First-principles data

Crystal & Space group & Case & Method & Remark & Result & experiment \\
\hline
Sc2MnAgC & P4/mmm & +2.25% shear strain between [001] and [110] & r²SCAN & - & density of states within about 0.4 eV of the Fermi level 0.477 states/eV per atom; largest spin moment on one atom 3.366 μB; energy relative to the unstrained cell 1.611 meV/atom; shear stress 1.402 GPa & - \\
TaPd2Au & I4/mmm & - & HISS & - & density of states within about 0.2 eV of the Fermi level 0.498 states/eV per atom; mean Fermi velocity 4.137 10⁵ m/s; shear modulus (Hill average) 77.84 GPa; Young's modulus (Hill average) 209.9 GPa; elastic constant C11 285.5 GPa; elastic constant C12 224.9 GPa & - \\
PbPd7As2 & I4/mmm, no. 139 & - & GGA-PBEsol & without LO-TO splitting & highest zone-center phonon frequency 227 cm-1 & - \\
Cd2PdPt3Y2 & P3m1, no. 156 & - & GGA-PBEsol & - & density of states within about 0.2 eV of the Fermi level 0.397 states/eV per atom; shear modulus (Hill average) 41.10 GPa; Young's modulus (Hill average) 111.4 GPa; elastic constant C11 189.9 GPa; elastic constant C12 113.9 GPa; elastic constant C13 89.61 GPa & - \\
SnCo2Sc & Pm-3m, no. 221 & - & SOGGA & - & density of states within about 0.4 eV of the Fermi level 0.579 states/eV per atom; spin polarisation near the Fermi level 14.50 %; largest spin moment on one atom 0.707 μB; magnetocrystalline anisotropy (positive for an easy axis) 0.000 meV/atom; magnetocrystalline anisotropy per volume (positive for an easy axis) 0.000 MJ/m³; orbital moment of the most magnetic element 0.033 μB & SnCo2Sc (Fm-3m): ordered moment = 0.55 μB (for Co, magnetization at 5 K) \\
TaNb3As2Bi2 & Cm, no. 8 & - & PET-MAD-S 1.6 (machine-learned potential) & - & bulk modulus 134 GPa & - \\
Al4In2As5Sb & P3m1, no. 156 & - & MACE-MPA-0+D3(BJ) (machine-learned potential) & - & bulk modulus 68 GPa & - \\
C2I4O2Pt2 & C2/c, no. 15 & - & rVV10 & - & calculated band gap 1.40 eV & - \\
Sn2SrRb2S4 & C2/m, no. 12 & under biaxial strain of -1% in the (001) plane & HSE & - & calculated smallest direct gap 1.448 eV; energy relative to the unstrained cell 1.203 meV/atom; mean in-plane stress, positive in tension -0.520 GPa & - \\
Pt4Zr3Ge4 & Immm, no. 71 & - & r²SCAN & - & density 11.79 g/cm³; mean distance to the nearest neighbour 2.582 Å; lattice constant a 4.091 Å; lattice constant b 6.919 Å; lattice constant c 13.38 Å; mean distance from the Pt site to its 10 nearest neighbours 2.780 Å & - \\
Hf2ReS3Se3 & Cm & - & HSE & - & calculated band gap 0.00 eV & - \\
Ca4SbBr5 & C2/m, no. 12 & - & HSE & - & shortest distance from Br to its first shell of neighbours 2.913 Å; longest distance from Br to its first shell of neighbours 3.142 Å & - \\
YCu2Sn2 & P4/nmm & -1% biaxial strain in the (001) plane & r²SCAN & - & volume 20.0 Å³/atom & - \\
urea (CH4N2O) & P-421m & at 4 GPa & TASK & - & hole mass (harmonic mean over directions) 4.977 m_e & - \\
Sc5Sb4Te & Immm, no. 71 & - & mBEEF & - & density of states within about 0.2 eV of the Fermi level 0.250 states/eV per atom & - \\
Ga2PdCo2IrMn2 & P-4m2, no. 115 & under 2 GPa pressure & r²SCAN & - & reflectance at 589 nm 49.59 %; refractive index at 589 nm 3.800; extinction coefficient at 589 nm 2.667; refractive index at 193 nm 1.691; extinction coefficient at 193 nm 1.990 & - \\
SnZrSr2O6 & P4/mmm, no. 123 & - & DD-PBE0 & - & onset of strong absorption (10 per μm) 6.464 eV; reflectance at 589 nm 9.642 %; refractive index at 589 nm 1.901; extinction coefficient at 589 nm 0.000; refractive index at 193 nm 2.388; extinction coefficient at 193 nm 0.145 & - \\
InAlAg2O4 & P2/m, no. 10 & - & optB86b-vdW & - & formation energy -1.63 eV/atom & - \\
Ta2Sn2Se7Te & Pm, no. 6 & - & HSE06+D3(BJ) & - & calculated band gap 0.00 eV & - \\
Si2GeSn & Pmm2, no. 25 & (001)-plane biaxial strain: +4.5%, cell clamped out of plane & r²SCAN & - & mean distance to the nearest neighbour 2.531 Å; shortest distance from Ge to its first shell of neighbours 2.519 Å; longest distance from Ge to its first shell of neighbours 2.668 Å & - \\
ruthenium tetroxide & C2/c, no. 15 & under biaxial strain of +2% in the (001) plane & BEEF-vdW & doubtful & hole mass (harmonic mean over directions) 4.742 m_e & - \\
Pd7Al & I4/mmm & - & r²SCAN & - & lattice constant a 3.888 Å; lattice constant c 15.60 Å; density 10.87 g/cm³; mean distance to the nearest neighbour 2.718 Å; shortest distance from Pd to its first shell of neighbours 2.707 Å; longest distance from Pd to its first shell of neighbours 2.811 Å & - \\
C10H10Cl4N2Pt & C2/m & at 6 GPa & DD-r2SCANH & - & calculated smallest direct gap 3.026 eV & - \\
Sc3SiS2 & Immm & +1% biaxial strain in the (001) plane & mBEEF & - & density of states within about 0.2 eV of the Fermi level 0.294 states/eV per atom & - \\
Ru3Ta2 & C2/m, no. 12 & - & MACE-MPA-0 (machine-learned potential) & - & volume 15.5 Å³/atom & - \\
SnAu3 & I4/mmm, no. 139 & - & MACE-MPA-0 (machine-learned potential) & - & volume 19.7 Å³/atom & - \\
Fe2Ni5Mn & I4/mmm, no. 139 & (001)-plane biaxial strain: -3%, cell clamped out of plane & GGA-PBEsol & - & density of states within about 0.2 eV of the Fermi level 1.010 states/eV per atom; spin polarisation near the Fermi level 0.59 %; largest spin moment on one atom 2.962 μB; mean in-plane stress, positive in tension -14.93 GPa & - \\
AgTi & Pm-3m, no. 221 & - & GGA-PBEsol & - & formation energy 0.12 eV/atom & AgTi (P4/nmm): formation enthalpy = -3.199 kJ/mol, or -0.01658 eV/atom (powder, direct synthesis calorimetry) \\
InSCl & R3m, no. 160 & - & HSE06+D3 & - & calculated band gap 3.20 eV & - \\
dhcp Al & P63/mmc & +2.25% biaxial strain in the (0001) plane, other dimensions held & GGA-PBEsol & - & calculated band gap 0.00 eV & unstrained Al (phase not stated): band gap = 0 eV (a metal, no gap) \\
μ-Ni7Nb6 & - & - & PET-OMat-S (machine-learned potential) & - & volume 14.0 Å³/atom & - \\
Cu3MnTe4 & P-43m, no. 215 & - & LDA & - & net magnetic moment 0.26 μB/atom & - \\